First-principles data

According to HSE06, epsilon-tantalum mononitride (No. 189) (at 4 GPa) (remark: without LO-TO splitting) has a highest Γ-point phonon frequency of 728 cm⁻¹. At the SevenNet-0 (machine-learned potential) level, In3AsS2 (Immm) (on the lattice of Sc3AsS2) (remark: without LO-TO splitting) shows a highest Γ-point phonon frequency of 219 cm⁻¹. Measurements on unstrained SiS2 (bulk chain structure of edge-sharing tetrahedra, Ibam) find a highest zone-centre phonon of 630 cm⁻¹ (Raman). According to HSE06, silicon(IV) sulfide (No. 33) (+1.5% biaxial strain in the (001) plane, other dimensions held) (remark: without LO-TO splitting) has a highest Γ-point phonon frequency of 579 cm⁻¹. At the r2SCAN level, barium monoaluminate (No. 5) (-2.4% uniaxial strain along [001]) (remark: without LO-TO splitting) shows a highest Γ-point phonon frequency of 996 cm⁻¹. According to SOGGA11, K2TeBr4I2 (I4/m) (on the lattice of Rb2TeBr4I2) (remark: without LO-TO splitting) has a highest Γ-point phonon frequency of 184 cm⁻¹. At the CHGNet 0.3.0 (machine-learned potential) level, Si3C (No. 164) (+1% uniaxial strain along [11-20]) (remark: doubtful: it relaxed to a cell whose proportions differ from the given one's by over 8%; without LO-TO splitting) shows a highest Γ-point phonon frequency of 678 cm⁻¹. At the r2SCAN level, GaSb4P2As3 (No. 44) (remark: without LO-TO splitting) shows a highest Γ-point phonon frequency of 330 cm⁻¹. At the PBEsol level, Al3P2As (No. 44) (remark: without LO-TO splitting) shows a highest Γ-point phonon frequency of 431 cm⁻¹. At the PBEsol level, SnGe4 (No. 160) (-1.6% uniaxial strain along [0001]) (remark: without LO-TO splitting) shows a highest Γ-point phonon frequency of 276 cm⁻¹. At the GFN1-xTB (tight binding) level, platinum monosulfide (No. 84) (-3% uniaxial strain along [110]) (remark: without LO-TO splitting) shows a highest Γ-point phonon frequency of 373 cm⁻¹. At the r2SCAN+D3(BJ) level, titanium triselenide (No. 11) (+1.2% shear strain between [010] and [100]) (remark: without LO-TO splitting) shows a highest Γ-point phonon frequency of 338 cm⁻¹. According to LDA, molybdenum diarsenide (No. 12) (+4.5% uniaxial strain along [001]) (remark: without LO-TO splitting) has a highest Γ-point phonon frequency of 319 cm⁻¹. At the PBEsol+D3(BJ) level, BeZn3Te4 (No. 215) (+1.5% biaxial strain in the (111) plane) (remark: without LO-TO splitting) shows a highest Γ-point phonon frequency of 449 cm⁻¹. At the r2SCAN+rVV10 level, HfVPtS6 (No. 156) (remark: without LO-TO splitting) shows a highest Γ-point phonon frequency of 351 cm⁻¹. At the SevenNet-l3i5 (machine-learned potential) level, Mg3HgTe4 (Cmmm) (remark: without LO-TO splitting) shows a highest Γ-point phonon frequency of 206 cm⁻¹. At the PET-MAD-S 1.6 (machine-learned potential) level, Sr2SbSnAs (P21/m) (remark: without LO-TO splitting) shows a highest Γ-point phonon frequency of 199 cm⁻¹.